Calculated properties

GGA-PBEsol run on IrCo3 (#187) finished: near-Fermi-level density of states (DOS, window half-width ≈ 0.2 eV) = 1.205 states/eV per atom, average Fermi velocity = 2.738 10⁵ m/s, near-E_F spin polarization = -15.04 %, maximum site-projected spin moment = 1.765 μ_B
GGA-PBEsol run on MnFeNi (#107), +2.25% uniaxial deformation along [001] (remark: not the ground state) finished: near-Fermi-level density of states (DOS, window half-width ≈ 0.2 eV) = 1.420 states/eV per atom, average Fermi velocity = 2.213 10⁵ m/s, near-E_F spin polarization = 46.62 %, maximum site-projected spin moment = 2.291 μ_B
GGA-PBE run on HfNbGe2O8 (#115), pressurized to 4.5 GPa finished: volume = 10.6 Å^3/atom
r2SCAN+rVV10 run on BiBr (#12), lattice fixed to that of BiI finished: electron effective mass = 0.25 m₀
EAM (force field) run on TaCuAl2 (I4/mmm), +3.38% shear strain between [100] and [001] finished: E_strained − E_unstrained = 1.937 meV atom⁻¹, shear stress σ_s = 1.185 GPa
PET-OMat-S (machine-learned potential) run on GaAlAs2 (P4/mmm) finished: elastic stiffness constant C44 = 20.73 GPa, Poisson's ratio (Hill) = 0.312, polycrystalline longitudinal sound velocity = 4.712 km/s, polycrystalline transverse sound velocity = 2.461 km/s, elastic-constant Debye temperature T_D = 306.7 K
LAK run on AsTaS4 (#65) finished: near-Fermi-level density of states (DOS, window half-width ≈ 0.2 eV) = 0.188 states/eV per atom
GGA-PBEsol run on wurtzite-derived MgGeN2, +1.5% uniaxial deformation along [001] finished: E_strained − E_unstrained = 1.865 meV atom⁻¹, uniaxial tensile stress (negative in compression) = 3.552 GPa
GFN1-xTB (tight binding) run on 10H-SiC (#156), -1.2% uniaxial deformation along [0001] finished: E_strained − E_unstrained = 2.205 meV atom⁻¹, uniaxial tensile stress (negative in compression) = -5.212 GPa
GGA-PBEsol run on CdZnTe2 (P-4m2), +2.4% biaxial strain in the (110) plane, other dimensions held finished: hole effective mass (harmonic mean over directions) = 0.133 m₀, E_strained − E_unstrained = 10.39 meV atom⁻¹, average in-plane stress (tensile positive) = 2.127 GPa
optB88-vdW run on GeTe (#186) finished: calculated minimum vertical band gap = 1.329 eV
PBEsol+D3(BJ) run on SnSSe (P2/m), +3% uniaxial strain along [001], other dimensions held finished: calculated minimum vertical band gap = 0.750 eV
GGA-PBEsol run on HfZr2N3 (#63), under biaxial strain of -2% in the (001) plane finished: longest N bond length in the first coordination shell = 2.287 Å, (001) out-of-plane strain = 0.835 %
PET-OMat-S (machine-learned potential) run on eta2-AlCu (#12), +2.4% (100) biaxial strain, out-of-plane dimension fixed finished: E_strained − E_unstrained = 12.11 meV atom⁻¹, average in-plane stress (tensile positive) = 5.431 GPa
GGA-PBEsol run on Li3FeN2 (#72), +2.4% uniaxial deformation along [010] finished: net spin moment = 0.14 μ_B/atom
GGA-PBEsol run on Cu4In3GaO8 (#10), pressurized to 12 GPa finished: electron effective mass = 0.49 m₀
PET-OMat-S (machine-learned potential) run on NiPtF6 (#148) finished: elastic stiffness constant C44 = 42.84 GPa
GGA-PBEsol run on Cu3TeS3Cl (#160), shear strain of +1.5% between the [1-100] and [11-20] directions finished: E_strained − E_unstrained = 0.364 meV atom⁻¹, shear stress σ_s = 0.398 GPa
PET-MAD-S 1.6 (machine-learned potential) run on BAs (#194) finished: formation energy = 1.10 eV per atom
GW (G0W0 from LDA) run on rock-salt KCl, pressurized to 1 GPa finished: calculated minimum vertical band gap = 8.260 eV [measured: KCl (Fm-3m) at ambient pressure: band gap 8.7 eV]
GGA-PBEsol run on Zn2SSe (#156) finished: formation energy = -0.73 eV per atom
TPSS run on LaAs3O8 (#8) (remark: doubtful: it includes the strain energy of another functional's geometry) finished: formation energy = -1.56 eV per atom
MS2 run on Ag2ZnGeH8 (P3m1) (remark: doubtful: it includes the strain energy of another functional's geometry) finished: formation energy = 0.42 eV per atom
GGA-PBEsol run on CoPt2Cu2 (#160), +1.5% uniaxial deformation along [11-20] finished: calculated energy band gap = 0.00 eV
DFT-LDA run on Na2Au (#140) (remark: without LO-TO splitting) finished: maximum zone-center phonon frequency (no LO-TO splitting) = 205 1/cm
DFT-LDA run on MgSnGe2O4 (#107), pressurized to 1 GPa finished: volume = 14.5 Å^3/atom
GGA-PBEsol run on Mg5Co9P7 (#174) finished: formation energy = -0.66 eV per atom
r²SCAN run on C15 Laves phase BaPd2, under biaxial strain of +0.8% in the (001) plane finished: ρ_calc = 8.976 g/cm3, mean distance to the closest neighbouring atom = 2.988 Å, distance from barium to the closest atom in its first coordination shell = 3.300 Å, longest Ba bond length in the first coordination shell = 3.478 Å, (001) out-of-plane strain = -1.050 %
MACE-MPA-0 (machine-learned potential) run on SrCaHfRuO6 (#82) finished: volume = 12.9 Å^3/atom
GGA-PBE run on B2AsSb (P-4m2) finished: VRH shear modulus G = 100.6 GPa, polycrystalline Young's modulus (Hill) = 232.4 GPa, elastic stiffness constant C11 = 256.5 GPa, elastic stiffness constant C12 = 18.25 GPa, elastic stiffness constant C13 = 59.55 GPa
GGA-PBEsol run on CuInSSe (#9) finished: ρ_calc = 5.366 g/cm3, mean distance to the closest neighbouring atom = 2.362 Å, a-axis lattice constant = 7.952 Å, unit-cell edge length b = 7.958 Å, unit cell dimension c = 6.918 Å, lattice angle β of the conventional cell = 125.1 deg
revPBE run on B2 InTe finished: calculated energy band gap = 0.00 eV [measured: InTe (I4/mcm): band gap 0.22 eV (polycrystal, optical absorption)]